DFT results

the reaction Al(CH3)Cl2* → AlCl2* + CH3* on Rh(211) by RPBE//rev-vdW-DF2 (remark: this method puts whole depositions too far uphill) -> ΔrE for separately adsorbed species -0.51 eV
Cl-covered Mo(100) at a coverage of 2.5 Cl atoms/nm², starting from the clean surface, reaction HCl(g) → Cl(surface) + 1/2 H2(g), 0.79 nm² supercell by RPBE//r²SCAN+rVV10 (remark: r2SCAN+rVV10 missed its lab check; r2SCAN+rVV10's magnetism here may be an artefact) -> average reaction energy from zero to this coverage -1.96 eV
HfPdGa [#190] by DFT (r2SCAN) -> lattice constant a 7.152 Å, lattice parameter c 6.923 Å [lab value: a = 7.157 Å (X-ray diffraction)]
0.463 at.% Sb-substituted Ge (Fd-3m, impurity density 2.0×10²⁰ cm⁻³), periodic neutral impurities, r2SCAN lattice of the undoped host, spin-orbit coupling neglected, conduction band minimum taken at the L point by DFT (r2SCAN) (remark: not checked against measurements) -> number of conduction electrons per impurity atom 1
reaction Ti(N(CH3)2)3(NH3)(Cp)* → Ti(N(CH3)2)3(Cp)* + NH3* on N/Ti-terminated TiN(100) by harmonic transition-state theory on rev-vdW-DF2 (remark: this method missed its lab check on barriers; only an estimate, as no saddle converged) -> log10(k1/s⁻¹), forward step, T = 200 °C 9.6, log10(k1/s⁻¹), forward step, T = 300 °C 10.1, log10(k1/s⁻¹), forward step, T = 400 °C 10.5, log10 of the backward rate constant in site⁻¹ s⁻¹ at 300 °C and unit coverages 6.2
Ge-Ge bond oxidation by aqueous H2O2 in wet etching of germanium (modeled as a GeF3-GeH3 cluster), 3 additional explicit water molecules, 1 M etchant, stepwise oxidation by ωB97M-V/SMD//B3LYP-D4 (remark: this method missed its lab check; no saddle was found, so a constrained structure stands in for it) -> TS3 electronic energy referenced to the free reactants (Ge-O bond-breaking and H-transfer step) 1.2 kJ mol⁻¹
free-standing HfO2 slab (parent phase: polar orthorhombic Pca21, orientation: (100), cation layers: 6), c as the polar axis, biaxial strain of +3%, no adsorbates by LDA on r²SCAN+rVV10 geometries (remark: not checked against measurements) -> excess energy of the equally strained parent bulk over the zero-strain bulk monoclinic polymorph (P21/c) 172.0 meV per cation
C6H6 adsorbate on Ir(211) by optB88-vdW//rev-vdW-DF2 (remark: the same calculation in rev-vdW-DF2 missed its lab check on binding energies) -> Gibbs free energy change on adsorption (harmonic) at 200 °C and 10 Pa -1.15 eV, Gibbs free energy change on adsorption (harmonic) at 300 °C and 10 Pa -0.88 eV, Gibbs free energy change on adsorption (harmonic) at 400 °C and 10 Pa -0.61 eV
two-atom system of uncharged Ni and Rb in free space, lowest electronic state found, unrestricted calculation by scalar-relativistic r²SCAN -> Nα − Nβ at R = 0.25 Å 1, Nα − Nβ at R = 0.3 Å 1, Nα − Nβ at R = 0.35 Å 1, Nα − Nβ at R = 0.4 Å 3, Nα − Nβ at R = 0.45 Å 3, Nα − Nβ at R = 0.5 Å 1
As substituting for one W atom at a depth of 5.1 Å in Si-terminated tetragonal WSi2(112) by rev-vdW-DF2 -> As height above the topmost atoms of the clean surface -4.78 Å, off-site displacement of As 0.36 Å, nearest-neighbor As–Si distance 2.55 Å, nearest-neighbor As–W distance 2.93 Å, Bader net atomic charge Q(As) -0.25 e, maximum atomic displacement d_max in the host 0.31 Å
gas-phase dissociative ionization e⁻ + Zr(NH2)3(NMe2) → Zr(NH2)2(NMe2)⁺ + NH2 + 2 e⁻ by B2GP-PLYP-D3(BJ)//ωB97X-D3(BJ) (remark: not checked against measurements) -> thermochemical reaction threshold ΔE(0 K) 9.72 eV
silicon nitride wet-etch step in which aqueous H3O⁺ breaks the Si-N bond of the model cluster Si(NHSiH3)(NH2)2-NH2 by acid hydrolysis, with 3 extra explicit water molecules and 1 M etchant, via an associative route other than the lowest route identified by ωB97M-V/C-PCM//B3LYP-D4 (remark: this method missed its lab check; ωB97M-V's Si-N barriers are far below those from measured etch rates) -> effective activation Gibbs energy at 25 °C (maximum rise above the lowest preceding minimum, reactants included) 31.4 kJ mol⁻¹